1. HfZr3Ni2Ge2Si2 [Cm]: r2SCAN volume 16.2 Å³/atom
2. MnIrCoSi [Imm2]: r2SCAN volume 12.4 Å³/atom
3. TaNbAs2 [Pc]: PBEsol volume 17.1 Å³/atom
4. BaSrCl₄ [R3̄m]: HSE06 volume 30.8 Å³/atom
5. Pd₃B [P6₃22]: PET-OMAD-S (machine-learned potential) volume 13.0 Å³/atom [measured: Pd3B (Pnma): volume = 12.49 Å³/atom (diffraction)]
6. La8AsP2NS3 [C2/m]: PET-OMat-S (machine-learned potential) volume 27.6 Å³/atom
7. δ-Ni₂Al₃ [P3̄m1]: r2SCAN volume 13.5 Å³/atom
8. RbK₂Ag₃C₆ [C2/m]: AM05 volume 25.4 Å³/atom
9. Sc₂SbBi [Pbcm]: MACE-MPA-0 (machine-learned potential) volume 27.0 Å³/atom
10. CaGeO3 [I4/mcm]: MACE-MPA-0 (machine-learned potential) volume 10.8 Å³/atom [measured: CaGeO3 (Pnma): volume = 10.32 Å³/atom (diffraction)]
11. NbCoTe₂ [Cmce]: rVV10 volume 23.1 Å³/atom [measured: volume = 22.05 Å³/atom (diffraction)]
12. HfPtAl [P6̄2m]: PBEsol volume 17.2 Å³/atom